Calculated properties

K2GeTe4 (P21/c); HSE; computed VBM–CBM gap: 1.71 eV
monoclinic Ga3AsTe3(001) surface (Cm, No. 8); r2SCAN+rVV10; surface energy σ: 0.52 J/m^2
orthorhombic Pd6BiSb(100) surface (Pmma, No. 51); r²SCAN; surface energy σ: 0.99 J/m^2
orthorhombic SrMgH4 (Cmc21, No. 36); r2SCAN+U ΔSCF, scaled to measurement; estimated position of the lowest-energy 4f–5d absorption of trivalent cerium: 2.90 eV
tetragonal magnesium acetylide (P42/mnm, No. 136); r2SCAN+rVV10; density: 2.12 g cm⁻³; decomposition energy ΔEd (compound minus competing phases): 313 meV/atom; cohesion energy: 5.43 eV atom⁻¹ [measured: density = 2.07 g/cm³ (tetragonal)]
orthorhombic Bi3TaO7 (C2221, No. 20); a search for surface states (r2SCAN) (remark: may differ on a face or cut of like energy; the crystal distorts in a learned potential); computed extension of empty surface states into the gap from the conduction band edge: 0.43 eV; computed extent of occupied surface states into the band gap: 0.18 eV; computed energy range of the band gap covered by surface states: 0.61 eV
orthorhombic Pr2TeO6 (P212121, No. 19); r²SCAN (remark: 4f moments left out); total magnetic moment per atom: 0.00 Bohr magnetons per atom
tetragonal TiRh2Cu (P4/mmm, No. 123); r²SCAN; density: 9.70 g cm⁻³; decomposition energy ΔEd (compound minus competing phases): 27 meV/atom; cohesion energy: 5.43 eV atom⁻¹; N(EF): 0.48 per eV per atom
SrSn3Se4 (Pm-3m); HSE; computed VBM–CBM gap: 0.00 eV
orthorhombic calcium iridate(010) surface (Cmcm, No. 63), slab: large; r²SCAN; adsorption energy E_ads of H at the r2SCAN level: -0.89 eV; energy of adsorption of CH3 (r²SCAN meta-GGA): 0.65 eV; difference in adsorption energy (H minus CH3) at the r2SCAN level: -1.54 eV
orthorhombic SrZnSnSe4 (Ama2, No. 40); r²SCAN; density: 4.87 g cm⁻³; decomposition energy ΔEd (compound minus competing phases): 3 meV/atom; cohesion energy: 3.48 eV atom⁻¹ [measured: SrZnSnSe4 (orthorhombic): density = 5.009 g/cm³ (X-ray density)]
monoclinic Zr8C4O3(20-1) surface (C2/m, No. 12); r²SCAN; surface energy σ: 1.69 J/m^2
hexagonal Nb2FeCo3(0001) surface (P63/mmc, No. 194); r²SCAN; surface energy σ: 2.60 J/m^2
beta-BaCu2S2; r2SCAN+rVV10; G-modulus: 35 GPa; E: 91 GPa
trigonal ZrAl4C4 (P-3m1, No. 164), single nitrogen impurity atom; r²SCAN; solution energy of N on the C site: -3.45 eV; solution energy of N on the C site at saturation: -0.57 eV; volume change per N atom substituting for C: -3.7 Å^3
C40 tantalum disilicide (P6222, No. 180); r²SCAN; atomic volume: 14.4 A^3/atom [measured: volume = 14.47 Å³/atom (diffraction)]
rhombohedral RbMn4S8 (R-3m, No. 166); r²SCAN; G-modulus: 13 GPa; E: 33 GPa
triclinic Ti7Sn(CO3)16 (P-1, No. 2); r2SCANh; computed VBM–CBM gap: 3.30 eV
tetragonal Na2GaBO4 (I-4, No. 82); r²SCAN; total magnetic moment per atom: 0.00 Bohr magnetons per atom
tetragonal KNa2BN2(101) surface (I4/mmm, No. 139); r2SCAN+rVV10; surface energy σ: 0.63 J/m^2
YTa2N4 (Cmcm), interstitial Ag; r²SCAN; binding energy of an extra silver atom to the host lattice: -6.40 eV; ΔV on adding one Ag atom: 17.7 Å^3; Ag-induced change in net cell magnetic moment (one atom added): 0.00 μB
tetragonal NiZn(101) surface; r²SCAN; energy of adsorption of OH (r²SCAN meta-GGA): -0.32 eV; adsorption energy E_ads of Cl at the r2SCAN level: -1.37 eV; difference in adsorption energy (Cl minus OH) at the r2SCAN level: -1.048 eV
FeVMoO7 (P-1); r2SCAN+U; atomic volume: 14.4 A^3/atom [measured: volume = 14.30 Å³/atom (153 K, diffraction)]
tetragonal sodium tantalate; r²SCAN; atomic volume: 11.9 A^3/atom [measured: NaTaO3 (Pnma): volume = 12.54 Å³/atom (diffraction)]